Computed values

[HSEsol] rutile TiO2 (space group P42/mnm), (001) slab, 4.5 Å thick film: calculated smallest direct gap = 2.980 eV [measured: bulk TiO2 (rutile, P42/mnm): smallest direct gap 3.2 eV]
[DFT-PBE] trigonal ordered CdSe0.5Te0.5 (space group P3m1), (11-20) slab, 13.3 Å thick film: electron affinity = 4.20 eV
[DFT (LDA)] cubic PtBiTe (space group P213): density of states within about 0.4 eV of the Fermi level = 0.458 states/eV per atom
[HSE06@PBE] PbSnS2 (space group R-3m), (10-10) surface, 5.9 Å film: calculated smallest direct gap = 1.005 eV
[DFT-PBE] tetragonal ordered Hg0.5Zn0.25Cd0.25Te (space group I-42m): energy of formation = -0.33 eV per atom
[DFT (LDA)] RbF, (001)-oriented film, roughly 11 Å in thickness, outermost Rb sites occupied by K: mean distance to the nearest neighbour = 2.598 Å, height between the outermost atoms = 7.977 Å, distance from a replaced site to the nearest atom of the rest of the film = 2.550 Å
[r2SCAN0] In3AlN4 (space group P3m1), neutral N interstitial, 32-atom cell: calculated gap between filled and empty levels = 0.000 eV, net spin moment of the cell = 1 μB, largest spin moment on one atom = 0.506 μB
[MACE-MPA-0 (machine-learned potential)] orthorhombic Si2CGe (space group Pmn21): energy of formation = 0.29 eV per atom
[SCC-DFTB (tight binding)] 4H-Ag (space group P63/mmc), (0001) slab, 4.8 Å thick film: density of states within about 0.2 eV of the Fermi level = 0.341 states/eV per atom
[revPBE] monoclinic ordered Si0.75Ge0.25O2 (space group C2) (remark: doubtful: it includes the strain energy of another functional's geometry): energy of formation = -2.27 eV per atom
[DFT-PBE] monoclinic TiV3O8 (space group C2/m): density of states within about 0.4 eV of the Fermi level = 0.479 states/eV per atom, spin polarisation near the Fermi level = 89.90 %, largest spin moment on one atom = 0.983 μB
[DFT (r2SCAN)] rhombohedral Sc2O3 (space group R-3c): calculated smallest direct gap = 4.856 eV [measured: Sc2O3 (Ia-3): band gap 6.0 eV (approximate)]
[PBE+D3(BJ)] monoclinic SnSSe (space group C2/m), freestanding sheet, 1-layer slab: ionization potential = 6.12 eV
[DFT-PBEsol] cubic ordered Hf0.75Zr0.25N (space group Pm-3m): density of states within about 0.4 eV of the Fermi level = 0.305 states/eV per atom, highest zone-centre vibration of the computed cell = 528.2 cm⁻¹, energy of mixing from HfN and ZrN in the Fm-3m structure = 0.359 meV/atom
[DFT-PBE] CaF2-type CoSi2, (111) slab, 15.5 Å thick film: work function = 5.09 eV [measured: CoSi2 (Fm-3m): work function 4.4 eV]
[DFT-PBEsol] perovskite-type LaRh3B, carbon-on-boron substitution, 1 out of 8 (remark: doubtful): density of states within about 0.4 eV of the Fermi level = 0.488 states/eV per atom
[DFT-PBEsol] SrCuSb (space group P63/mmc), neutral Cu vacancy, 24-atom cell: density of states within about 0.4 eV of the Fermi level = 0.147 states/eV per atom
[DFT (r2SCAN)] trigonal Ga2BAs3 (space group P3m1), (11-20) slab, 5.8 Å thick film: ionization potential = 5.24 eV
[hybrid DFT (HSE06)] trigonal CaMg2Sb2 (space group P-3m1), (10-11) slab, 17.7 Å thick film: calculated smallest direct gap = 1.643 eV
[DFT-PBEsol] hexagonal ThCu2H2 (space group P6/mmm), neutral thorium vacancy, 30-atom supercell, elemental reference states: defect formation energy = 4.60 eV
[BLYP+D3] Zn2InAl3O8 (space group P1), neutral O vacancy (site 8 of 8), 28-atom cell, from the pure elements (remark: doubtful: it includes the strain energy of another functional's geometry): defect formation energy = 4.46 eV
[DFT (r2SCAN)] hexagonal SiSbAsO7 (space group P63): calculated band gap = 2.99 eV
[HSE06@PBE] 2H-WTe2, freestanding sheet, 4L: calculated band gap = 1.30 eV [measured: WTe2 (1T' monolayer, Pmn21): band gap 0.06 eV (monolayer, film, ARPES)]
[DFT (r2SCAN)] tetragonal LaMn2Si2 (space group I4/mmm), (101) slab, 7.4 Å thick film (remark: doubtful: it includes the strain energy of another functional's geometry): surface energy = 1.51 J/m²
[HSE06@PBE] tetragonal BeZnO2 (space group I-42d), (110) slab, 9.1 Å thick film: calculated band gap = 4.44 eV
[rSCAN] ScInN2 (space group P4/mmm) (remark: doubtful): mean electron mass = 0.21 electron masses
[DFT (r2SCAN)] orthorhombic BAlN2 (space group Pmn21), (010) slab, 10.1 Å thick film (remark: doubtful: the gap is so narrow that the bands may be crossed or inverted): calculated smallest direct gap = 0.304 eV
[DFT-PBE] perovskite BaZrS3 (space group Pnma), (001) slab, 3.5 Å thick film: electron affinity = 3.87 eV
[PET-OMAD-S (machine-learned potential)] monoclinic Hf6Al2CN (space group C2/m): transverse speed of sound in a polycrystal = 2.658 km/s, elastic Debye temperature = 343.6 K
[DFT-PBEsol] rhombohedral Al2NP (space group R-3m), silicon-on-nitrogen substitution, 1 out of 7: density of states within about 0.4 eV of the Fermi level = 0.186 states/eV per atom
[DFT-PBE] cubic ordered Mo0.875W0.125 (space group Im-3m), tantalum-on-tungsten substitution, 1 out of 4 (remark: doubtful: it includes the strain energy of another functional's geometry): substitution energy = -0.52 eV
[DFT (LDA)] trigonal In5BN6 (space group P31m): lattice constant a = 5.792 Å, lattice constant c = 5.385 Å